Calculated properties

With DFT-PBEsol, we obtain for Ba2HgS5 (space group #62) a lattice parameter along the a axis of 12.059 angstrom, a length of lattice vector b of 8.551 angstrom and a cell parameter along the c axis of 8.285 angstrom. Experiment gives it a = 12.19, b = 8.677, c = 8.371 Å (293 K, diffraction, on the paper's own axes).